Calculations on MoPd₅Si₄ (P4/mmm) with MACE-MPA-0 (machine-learned potential) yield a lowest zone-centre optic mode frequency (negative when imaginary) of 29.12 cm^-1.
Calculations on ZrV₃C₂N₂ (P6̄m2) with PBEsol+DMFT yield a max. long-lived d moment (PM state) of 0.441 Bohr magnetons, a largest instantaneous d-shell magnetic moment of 1.757 Bohr magnetons and a m*/m_band of 1.423.
Calculations on FeMnSe3 (Cmc21) with SevenNet-l3i5 (machine-learned potential) yield an atomic volume of 16.6 Å³/atom.
Calculations on Hf₂TiVO₈ (Imm2) with r2SCAN yield an atomic volume of 11.3 Å³/atom.
With PBEsol, we obtain for BaZnSi (P63/mmc) a DOS within ~0.2 eV of EF of 0.346 states/eV per atom.
With PET-OMat-S (machine-learned potential), we obtain for Ta₃VC₄ (Pm3̄m) (-0.8% [001] uniaxial strain) an atomic volume of 10.7 Å³/atom.
Calculations on Cs₃RbLi₂BiAs (P3m1) with sX-LDA (remark: doubtful: the gap is so narrow that the bands may be crossed or inverted) yield a theoretical direct band gap of 0.117 eV.
Calculations on Cu₂SnP₂ (P3̄m1) with LAK yield a DOS within ~0.2 eV of EF of 0.411 states/eV per atom.
With SevenNet-0 (machine-learned potential), we obtain for IrSb₃Se₃S₅ (Cm) (remark: doubtful: it includes the strain energy of another functional's geometry) a formation energy per atom of -0.19 eV per atom.
Calculations on V₂MoO₈ (C2/m) (at 4 GPa) with LDA yield a DOS within ~0.4 eV of EF of 0.168 states/eV per atom.
Calculations on C₂₆H₁₀F₂N₄S₂ (P1̄) with HSE06+D3 yield a theoretical E_gap of 0.91 eV.
With r2SCAN, we obtain for HfO (P-62m) (-1% uniaxial strain along [11-20]) an atomic volume of 12.4 Å³/atom.
Calculations on Fe₃Co₄Ni₅ (Pmm2) (+1.5% equibiaxial strain in (001), other strain components zero) with PBEsol yield a theoretical E_gap of 0.00 eV.
With r2SCAN, we obtain for ZrPtGe₂ (P4/nmm) (at 8 GPa) an a of 3.825 Å, a c-axis lattice parameter of 9.019 Å, a density ρ of 10.86 g/cc, an average nearest-neighbor distance ⟨dNN⟩ of 2.668 Å, a shortest Zr–neighbor distance in the first coordination shell of 2.778 Å and a longest Zr–neighbour distance in the first coordination sphere of 3.058 Å.
Calculations on Li2HCl (R-3m) (+3% biaxial strain in the (0001) plane, other dimensions held) with HSE06@PBE yield a theoretical E_gap of 4.98 eV.
With PET-MAD-S 1.6 (machine-learned potential), we obtain for Zr₃Ge₄ (Cmcm) (+2% equibiaxial strain in (100), other strain components zero) a strain energy per atom of 12.22 meV per atom and a ⟨σ∥⟩ (tension positive) of 4.948 GPa.
Calculations on fcc titanium with EAM (force field) yield a bulk elastic modulus of 98 GPa. Measurements on Ti (P63/mmc) find a bulk modulus of 104 GPa (293 K).
Calculations on Ga₂Al₄P₃Sb₃ (P4̄m2) (under biaxial strain of -1.2% in the (001) plane) with rMGGAC yield a harmonic mean of the directional hole effective masses of 0.272 m_0.
With PBEsol+D3(BJ), we obtain for GaAl₂Sb₃ (P3m1) (ordered, space group P3m1, 33% unlike pairs) (remark: doubtful: it includes the strain energy of another functional's geometry) an energy difference ΔE with respect to the P63mc ordered configuration of -0.239 meV per atom.
Calculations on ordered Zr₀.₅Ti₀.₅Te₂ (P2/m) (-2% [001] uniaxial strain) with rSCAN (remark: doubtful) yield a DOS within ~0.2 eV of EF of 0.307 states/eV per atom.
With LDA, we obtain for BaIrPb (P4/nmm) an atomic volume of 27.5 Å³/atom.
With r2SCAN, we obtain for Fe₅NiSi₂ (P4̄m2) a formation energy per atom of -0.28 eV per atom.
With LDA, we obtain for C₂₂H₈NiO₆S₁₂ (P2₁/c) (at 1.5 GPa) (remark: doubtful: the cell isn't fully relaxed) an atomic volume of 12.1 Å³/atom. When C22H8NiO6S12 (P21/c) at ambient pressure is measured, the volume is 14.38 Å³/atom (290 K, diffraction).
With LDA, we obtain for ZnNbVO₆ (Cm) (-2% [100] uniaxial strain) a harmonic mean of the directional hole effective masses of 1.563 m_0.
With r2SCAN, we obtain for Cd₃MnTe₄ (R3m) a CBM effective mass of 0.09 m_0.
Calculations on Au₃Cu (P6₃/mmc) with HSE06 yield a theoretical E_gap of 0.00 eV. Experiment gives Au3Cu (ordered L1_2, Pm-3m) a band gap of 0 eV (metallic, no gap).
With PBEsol, we obtain for Co₅PdGe₃ (Amm2) a DOS within ~0.2 eV of EF of 0.938 states/eV per atom, a spin polarization near the Fermi level of -52.93 % and a maximum local spin moment of 1.125 Bohr magnetons.
Calculations on Y₂SnC (P6₃/mmc) (-3.6% [112̄0] uniaxial strain) with r2SCAN yield an atomic volume of 22.0 Å³/atom.
Calculations on C₁₀H₁₀Cl₄N₂Pt (C2/m) (at 3 GPa) with rVV10 (remark: without LO-TO splitting) yield a highest optical phonon frequency at Γ of 3175 cm^-1.
With HSE06, we obtain for Ti₂Sn (P6₃/mmc) (under biaxial strain of +2.4% in the (101̄0) plane) an atomic volume of 18.5 Å³/atom. Experimentally, unstrained Ti2Sn (P63/mmc) has a volume of 17.81 Å³/atom (diffraction).
With r2SCAN, we obtain for ZrCo₂Ge₃ (I4/mmm) (under biaxial strain of -1% in the (001) plane) an atomic volume of 15.0 Å³/atom.
Calculations on Ti₅Al₂C₃ (R3̄m) (under biaxial strain of +1% in the (112̄0) plane) with PBEsol yield a DOS within ~0.2 eV of EF of 0.338 states/eV per atom, a strain energy per atom of 2.822 meV per atom and a ⟨σ∥⟩ (tension positive) of 3.475 GPa.